Simulation summary

Within LAK, zincblende AlP (F-43m) is found to have a V/N of 20.8 A^3/atom.
Mo3Fe3Sn2 (Amm2) (-2.4% uniaxial strain along [001]) was studied in DFT-PBEsol, where its V/N equals 15.0 A^3/atom.
Within DFT-PBEsol, In3AlGa2N6 (P31m) is found to have a V/N of 13.2 A^3/atom.
Within DFT-r2SCAN, Ba2Mn2Bi2O (P63/mmc) (remark: not the ground state) is found to have a V/N of 29.2 A^3/atom. Measurements on it find a volume of 28.68 Å³/atom (diffraction).
KLaZr2O6 (I-42m) was studied in DFT-PBE, where its V/N equals 14.1 A^3/atom.
Within DFT-PBE, Ga4PAs3 (I-42m) is found to have a V/N of 23.0 A^3/atom.
FeCoC2O6 (R-3) (-0.8% isotropic strain within the (0001) plane) was studied in DFT (LDA), where its V/N equals 8.7 A^3/atom.
Within DFT-PBEsol, BaAg2TiSe4 (I222) (-1% biaxial strain in the (001) plane) is found to have a V/N of 25.7 A^3/atom.
Li2PNbS6 (R3) (uniaxially strained by +2% along [1-100]) was studied in PBE+D3(BJ), where its V/N equals 19.7 A^3/atom.
Within DFT-r2SCAN, Ti2ZrCN2 (I4/mmm) (-3% isotropic strain within the (110) plane) is found to have a V/N of 10.3 A^3/atom.
Within MACE-MPA-0+D3(BJ) (machine-learned potential), Zn6S3SeTe2 (P3m1) (+1.6% biaxial strain in the (0001) plane) is found to have a V/N of 23.3 A^3/atom.
NbSi4C5 (P3m1) was studied in GFN1-xTB (tight binding), where its V/N equals 11.8 A^3/atom.
Co3Pd2Ni3 (Pm) (+2% isotropic strain within the (001) plane) was studied in EAM (force field), where its V/N equals 12.4 A^3/atom.
CuGaO2 (R3m) (uniaxially strained by +0.5% along [1-100]) was studied in MACE-MPA-0 (machine-learned potential), where its V/N equals 12.6 A^3/atom. When unstrained CuGaO2 (R-3m) is measured, the volume is 11.32 Å³/atom (diffraction).
Cs2LiBiBr6 (Fm-3m) was studied in DFT-PBE, where its V/N equals 36.5 A^3/atom.
cubic perovskite BaTiO3 (uniaxially strained by -3.6% along [111]) was studied in rigid-ion Morse (force field), where its V/N equals 12.5 A^3/atom. When unstrained BaTiO3 (Pm-3m) is measured, the volume is 13.14 Å³/atom (298 K, diffraction).
Within SevenNet-l3i5 (machine-learned potential), Rh3Cu3In2 (R-3m) is found to have a V/N of 15.3 A^3/atom.
Within DFT-PBEsol, MgZn5Te6 (R3) is found to have a V/N of 28.9 A^3/atom.
TaNiAl2 (I-4m2) was studied in MACE-MPA-0 (machine-learned potential), where its V/N equals 14.8 A^3/atom.
rock-salt ZrN (Fm-3m) was studied in DFT-PBEsol, where its V/N equals 11.8 A^3/atom. As measured, it has a volume of 11.99 Å³/atom (diffraction).
Within rev-vdW-DF2, Ge3Si2C3 (P3m1) is found to have a V/N of 14.5 A^3/atom.
Co3Pt2Cu2 (I4/mmm) was studied in PET-OMat-S (machine-learned potential), where its V/N equals 12.6 A^3/atom.
Within DFT-r2SCAN, Zn4SSeTe2 (P-42m) is found to have a V/N of 24.5 A^3/atom.
Li5ZrNAs2 (P4/mmm) was studied in MACE-MPA-0 (machine-learned potential), where its V/N equals 15.2 A^3/atom.
CoAgNi (P3m1) was studied in EAM (force field), where its V/N equals 13.4 A^3/atom.
HfTa2MoC4 (R3m) (uniaxially strained by -1.5% along [1-100]) was studied in MACE-MPA-0 (machine-learned potential), where its V/N equals 11.2 A^3/atom.
Within PET-OMAD-S (machine-learned potential), Co2NiSi6 (I4/mmm) (uniaxially strained by +1% along [110]) is found to have a V/N of 12.6 A^3/atom.
Within DFT (LDA), ZnPb3 (P63/mmc) is found to have a V/N of 26.1 A^3/atom.
Sn2Pt2S7Se (Cm) (uniaxially strained by +1.5% along [100]) was studied in PBE+D3(BJ), where its V/N equals 21.2 A^3/atom.
Cu2CdSiSe4 (I-4) (uniaxially strained by +0.5% along [001]) was studied in DFT-PBEsol, where its V/N equals 22.1 A^3/atom.
B2 TiNi was studied in DFT-r2SCAN, where its V/N equals 13.3 A^3/atom. Experimentally, TiNi (P21/m) has a volume of 13.70 Å³/atom (diffraction).
Within PET-OMat-S (machine-learned potential), cubic LaAlO3 (Pm-3m) (-0.5% isotropic strain within the (001) plane) is found to have a V/N of 11.0 A^3/atom. Experiment gives unstrained LaAlO3 (Pm-3m) a volume of 11.08 Å³/atom (diffraction).